First-principles data

PET-OMAD-S (machine-learned potential) predicts that NaGeSb in P63mc, No. 186 has an isotropic shear modulus μ (Hill approximation) of 16.33 GPa, a Young's modulus (Voigt–Reuss–Hill average) of 41.04 GPa, an elastic modulus C11 of 59.66 GPa, an elastic modulus C12 of 13.41 GPa, an elastic modulus C13 of 16.80 GPa and an elastic modulus C33 of 42.07 GPa.

SCAN+rVV10 gives Na3Sr3Sb2Bi in P-62m an atomic volume of 32 Å3/atom.

MS-B86bl gives La2Ni3MnPb4 in P-4m2 (remark: not the ground state) a magnetic moment per atom of 0.4 μB/atom.

SevenNet-0 (machine-learned potential) gives NpP in P-6m2, No. 187 a formation enthalpy of -0.7 eV/atom.

r2SCAN+rVV10 gives ordered Ta1.5Nb0.5WRu in Pmm2, No. 25 a calculated energy band gap of 0.0 eV.

GLLB-SC predicts that ordered PbCdS0.5Se1.5 in Cm, No. 8 (at p = 4.5 GPa) (remark: doubtful) has an electron band mass of 0.21 m_0.

PET-OMat-S (machine-learned potential) gives MnFeCo6 in Cmmm, No. 65 a lowest optical phonon frequency at Γ (imaginary shown as negative) of 152.5 cm⁻¹.

SevenNet-l3i5 (machine-learned potential) gives ordered Ga0.2Al0.8P0.4As0.6 in R3m, No. 160 ([11-20], [0001] shear strain component = +1.8%) an elastic strain energy of 0.680 meV per atom and a shear stress of 0.541 GPa.

DFT-r2SCAN predicts that Fe7Co5PtNi in P4mm (at 10 GPa) has an atomic volume of 11 Å3/atom.

DFT (LDA) gives YGa in Cmcm, No. 63 a density of states within about 0.2 eV of the Fermi energy of 0.853 states/eV per atom and an average Fermi velocity of 2.915 10⁵ m/s.

DFT-PBEsol gives B2 VRu in Pm-3m an atomic volume of 13 Å3/atom. Experiment gives it a volume of 13.50 Å³/atom (diffraction).

r2SCAN-L gives SrPtH4 in Immm, No. 71 a direction-averaged hole mass m_h (harmonic mean) of 0.514 m_0.

PBEsol+DMFT gives Hg3Mn4S3Te4 in R3m, No. 160 a calculated energy band gap of 0.0 eV.

DFT-HSE06 gives B5PBi2Sb2 in I-4m2, No. 119 (remark: doubtful) a calculated smallest direct gap of 0.324 eV.

DFT-PBEsol predicts that Al2B4As3PSb2 in Cm (+3% uniaxial strain along [010], other dimensions held) (remark: doubtful: the gap is so narrow that the bands may be inverted) has an electron band mass of 0.16 m_0.

DFT (LDA) gives Ca8Co in Fm-3m, No. 225 (uniaxial strain ε = +1.5% along [110]) (remark: doubtful) a density of states within about 0.2 eV of the Fermi energy of 0.814 states/eV per atom.

BEEF-vdW predicts that M'-type LuTaO4 (biaxially strained by +2% in the (100) plane, cell otherwise fixed) has a calculated energy band gap of 4.2 eV.

DFT-r2SCAN gives Y2AsBi in P4/mmm, No. 123 a formation enthalpy of -1.4 eV/atom.

QSGW gives K2MgCl2I2 in I4/mmm, No. 139 an onset of the high-absorption region (α ≥ 10/μm) of 7.990 eV, an optical reflectivity at a wavelength of 589 nm of 6.180 %, a 589 nm refractive index of 1.662, an extinction coefficient κ (λ = 589 nm) of 0.000, a 193 nm refractive index of 1.906 and an extinction coefficient κ (λ = 193 nm) of 0.000.

r2SCAN-L gives Zr3Ti3Sn2Si in P-62m, No. 189 a density of states within about 0.2 eV of the Fermi energy of 0.553 states/eV per atom.

DFT-PBEsol predicts that Ta2Ag2C in R-3m has a formation enthalpy of -0.2 eV/atom.

DFT-PBEsol gives BaCaMg4As4 in Cmmm an atomic volume of 24 Å3/atom.

DFT-r2SCAN gives GdYIn2Al4 in P4/mmm, No. 123 a calculated energy band gap of 0.0 eV.

PET-MAD-S 1.6 (machine-learned potential) predicts that ScWF6 in Fm-3m, No. 225 has a bulk modulus K of 108 GPa.